With EAM (force field), we obtain for ZrFe₄Pd (F-43m, No. 216) (remark: without LO-TO splitting) a highest Γ-point phonon frequency of 433 cm-1.

Calculations on YBaCuFeO5 (P4mm) (+1% uniaxial strain along [001]) with r²SCAN (remark: not the ground state; without LO-TO splitting) yield a highest Γ-point phonon frequency of 628 cm-1. Experimentally, unstrained YBaCuFeO5 (alloy, P4/mmm) has a highest zone-centre phonon of 675 cm⁻¹ (300 K, Raman).

With MACE-MPA-0 (machine-learned potential), we obtain for La₆InAgZn₄ (I4/mmm, No. 139) (remark: without LO-TO splitting) a highest Γ-point phonon frequency of 113 cm-1.

With PBEsol, we obtain for RuIn₃ (P4₂/mnm, No. 136) ((110)-plane biaxial strain: -1.2%) (remark: without LO-TO splitting) a highest Γ-point phonon frequency of 262 cm-1.

With PET-OMAD-S+D3(BJ) (machine-learned potential), we obtain for InPS2Se2 (C2) (remark: without LO-TO splitting) a highest Γ-point phonon frequency of 535 cm-1.

With PET-OMAD-S (machine-learned potential), we obtain for ZrRhPtAu (Pmmm, No. 47) (remark: without LO-TO splitting) a highest Γ-point phonon frequency of 188 cm-1.

Calculations on Cu₃AlS₄ (I-42m, No. 121) (+2.25% [001] uniaxial strain) with PBEsol (remark: without LO-TO splitting) yield a highest Γ-point phonon frequency of 424 cm-1.

Calculations on Li₂TeI₆ (R-3, No. 148) with optB88-vdW (remark: without LO-TO splitting) yield a highest Γ-point phonon frequency of 233 cm-1.

With HSE06, we obtain for InAgZn (P-6m2, No. 187) (remark: without LO-TO splitting) a highest Γ-point phonon frequency of 161 cm-1.

With HISS, we obtain for ZnCo₂Ga (Fm-3m, No. 225) (remark: without LO-TO splitting) a highest Γ-point phonon frequency of 270 cm-1.

Calculations on NiPd₃In₂ (P-3m1, No. 164) with r²SCAN (remark: without LO-TO splitting) yield a highest Γ-point phonon frequency of 194 cm-1.

With PET-OMat-S (machine-learned potential), we obtain for L12 Mn₃Ge (Pm-3m, No. 221) ((001)-plane biaxial strain: -1%) (remark: without LO-TO splitting) a highest Γ-point phonon frequency of 311 cm-1.

With SevenNet-0+D3(BJ) (machine-learned potential), we obtain for Br₃F (Cmc2₁, No. 36) (pressure: 2 GPa) (remark: without LO-TO splitting) a highest Γ-point phonon frequency of 504 cm-1.

With MACE-MPA-0 (machine-learned potential), we obtain for BaAlAs₂O₈ (P-3m1, No. 164) (with the lattice vectors of BaAlP₂O₈) (remark: without LO-TO splitting) a highest Γ-point phonon frequency of 972 cm-1.

Calculations on Cs₂KMoBrF₅ (I4mm, No. 107) ((001)-plane biaxial strain: +3%) with CHGNet 0.3.0+D3(BJ) (machine-learned potential) (remark: without LO-TO splitting) yield a highest Γ-point phonon frequency of 471 cm-1.

Calculations on Ge2As2S2Te3 (R3m) with r²SCAN+rVV10 (remark: without LO-TO splitting) yield a highest Γ-point phonon frequency of 264 cm-1.

Calculations on LiB (P6₃/mmc, No. 194) with PBEsol+SOC (remark: without LO-TO splitting) yield a highest Γ-point phonon frequency of 1403 cm-1.

Calculations on η-AuSn₄ (Ccce, No. 68) (-0.8% [001] uniaxial strain) with r²SCAN (remark: without LO-TO splitting) yield a highest Γ-point phonon frequency of 137 cm-1.

Calculations on SrSbBiO6 (P312) (+3% uniaxial strain along [11-20], other dimensions held) with PBEsol (remark: without LO-TO splitting) yield a highest Γ-point phonon frequency of 602 cm-1.

With r²SCAN, we obtain for full-Heusler TaFe₂Al ((110)-plane biaxial strain: +0.8%) (remark: without LO-TO splitting) a highest Γ-point phonon frequency of 349 cm-1.

With SG4, we obtain for YPt (Cmcm, No. 63) (remark: without LO-TO splitting) a highest Γ-point phonon frequency of 176 cm-1.

With PBEsol, we obtain for Mo2PtRh (Cmmm) (remark: without LO-TO splitting) a highest Γ-point phonon frequency of 229 cm-1.

Calculations on zincblende MgSe ((001)-plane biaxial strain: +1.5%) with PBEsol (remark: without LO-TO splitting) yield a highest Γ-point phonon frequency of 269 cm-1.

Calculations on H₃F₂ (P1, No. 1) (pressure: 4.5 GPa) with r²SCAN+D3(BJ) (remark: without LO-TO splitting) yield a highest Γ-point phonon frequency of 4465 cm-1.

With PBEsol, we obtain for Rh2O3(II)-type Ga₂O₃ (-2% [001] uniaxial strain) (remark: without LO-TO splitting) a highest Γ-point phonon frequency of 733 cm-1. In experiments on unstrained Ga2O3 (beta (monoclinic), C2/m), the highest zone-centre phonon is 766.2 cm⁻¹ (single crystal, Raman spectroscopy).

Calculations on Ca2CuInS4 (I-42m) with PET-MAD-S 1.6 (machine-learned potential) (remark: without LO-TO splitting) yield a highest Γ-point phonon frequency of 303 cm-1.

Calculations on YCuSe₂ (P3m1, No. 156) with LDA (remark: without LO-TO splitting) yield a highest Γ-point phonon frequency of 231 cm-1.

Calculations on Mg₂Zr₂Cd (I4/mmm, No. 139) with WC (remark: without LO-TO splitting) yield a highest Γ-point phonon frequency of 263 cm-1.

With HSE06, we obtain for Ti₂Au₃ (C2/m, No. 12) (remark: doubtful; without LO-TO splitting) a highest Γ-point phonon frequency of 230 cm-1.

With r²SCAN, we obtain for Ir₂CoNi (I-4m2, No. 119) (remark: doubtful: a missing or small moment may come from starting with too little spin, or none; without LO-TO splitting) a highest Γ-point phonon frequency of 254 cm-1.

Calculations on PdNiIn₂ (Fm-3m, No. 225) with BEEF-vdW (remark: without LO-TO splitting) yield a highest Γ-point phonon frequency of 144 cm-1.

With PBEsol, we obtain for YCdCu (I4mm, No. 107) (remark: without LO-TO splitting) a highest Γ-point phonon frequency of 164 cm-1.